First-principles data

delta-WN (space group P-6m2), (11-20) surface, 8.6 Å film by r2SCAN meta-GGA (remark: doubtful: it includes the strain energy of another functional's geometry) -> surface energy 1.82 J/m2
In$_4$GaP$_2$As$_3$ (100) (space group Imm2, No. 44), 8.5 Å film by PET-MAD-S 1.6 (machine-learned potential) -> surface energy 0.63 J/m2
trirutile-type magnesium tantalate (001), 18.4 Å film by GGA-PBE -> ionization potential 7.24 eV
thenardite (Na2SO4) (space group Fddd), Cd substituting for Na, 1 in 8 by PET-OMat-S (machine-learned potential) -> substitution energy 3.49 eV
IrPt$_7$ (space group Cmmm, No. 65) by GGA-PBEsol -> lattice constant a 5.531 Å, lattice constant b 11.04 Å, lattice constant c 3.906 Å
Cd2HgF6 (space group Immm) by GGA-PBEsol (remark: without LO-TO splitting) -> highest zone-center phonon 371 cm-1
Fe$_2$CoPd (space group P4/mmm, No. 123) by EAM (force field) -> lowest optical phonon at the zone centre (negative if imaginary) 127.7 cm⁻¹
HfSi (hafnium monosilicide), (100) slab, about 14 Å thick by GGA-PBEsol -> lattice constant a 3.759 Å, lattice constant b 5.201 Å, mean distance to the nearest neighbour 2.546 Å, height between the outermost atoms 12.02 Å
In$_2$GaP$_2$Sb (11-20) (space group P3m1, No. 156), 4.3 Å film by HSE06 hybrid DFT -> calculated smallest direct gap 2.382 eV
InGaNAs (space group P3m1) by GGA-PBEsol -> density of states within about 0.2 eV of the Fermi level 0.303 states/eV per atom
TiSi (space group Cmmm), (010) surface, 10.3 Å film by r2SCAN meta-GGA -> mean distance to the nearest neighbour 2.639 Å, distance between the film's outermost nuclei 8.408 Å, shortest distance between two atoms 2.638 Å
In$_2$PO$_5$ (space group P-1, No. 2) by r2SCAN meta-GGA -> volume 12.6 Å³/atom [experimental value: volume = 12.28 Å³/atom (diffraction)]
InGaSeTe (space group P3m1), sheet, 1 layer by PBE+D3(BJ) (remark: doubtful) -> ionization potential 5.41 eV
FeTi$_2$P$_2$Cl$_2$ (010) (space group Cm, No. 8), 8.2 Å film by r2SCAN meta-GGA (remark: doubtful) -> ionization potential 4.51 eV
Ag$_2$InGaSe$_4$ (100) (space group I-4, No. 82), 12.0 Å film by PET-OMat-S+D3(BJ) (machine-learned potential) -> surface energy 0.72 J/m2
PbSnO$_2$ (space group P4mm, No. 99) by DFT-LDA -> volume 17.7 Å³/atom
Nb$_5$VN$_3$ (010) (space group Cm, No. 8), 9.1 Å film by GGA-PBE -> work function 3.78 eV
zinc-blende InSb (space group F-43m), neutral Sb vacancy, 32-atom cell by HSE06 hybrid DFT -> net spin moment of the cell 1 μB, largest spin moment on one atom 0.034 μB
Rb$_2$SnBrCl$_5$ (space group I4mm, No. 107) by GGA-PBEsol (remark: doubtful) -> hole mass (harmonic mean over directions) 1.221 m_e
MgZnO$_2$ (space group R-3m, No. 166), neutral O vacancy ($\mathrm{V_{O}}$) (next to 6 Mg), 32-atom cell, from the pure elements by vdW-DF-C09 (remark: doubtful: it includes the strain energy of another functional's geometry) -> formation energy 7.42 eV
TiWAl$_6$ (space group P4/mmm, No. 123), neutral W vacancy ($\mathrm{V_{W}}$), 32-atom cell by GGA-PBE -> density of states within about 0.4 eV of the Fermi level 0.293 states/eV per atom
Ti$_3$WAl$_8$ (space group Amm2, No. 38), Mn replacing Ti ($\mathrm{Mn_{Ti}}$) (site 2 of 3), 1 in 9 by GGA-PBE -> density of states within about 0.4 eV of the Fermi level 0.529 states/eV per atom, spin polarisation near the Fermi level 2.07 %, net spin moment of the cell 2.982 μB, largest spin moment on one atom 2.701 μB
cubic Pt$_3$Al by GGA-PBEsol -> lattice constant a 3.870 Å, density 17.55 g/cm³, mean distance to the nearest neighbour 2.736 Å, shortest distance between two atoms 2.736 Å [experimental value: a = 3.876 Å (Cu3Au type); Pt3Al (phase not stated): density = 17.453 g/cm³ (X-ray)]
MgPbC$_2$N$_4$ (space group C2/m, No. 12), neutral Mg vacancy ($\mathrm{V_{Mg}}$), 32-atom cell by GGA-PBE -> calculated widest gap near the Fermi level 1.237 eV, calculated gap between filled and empty levels 0.000 eV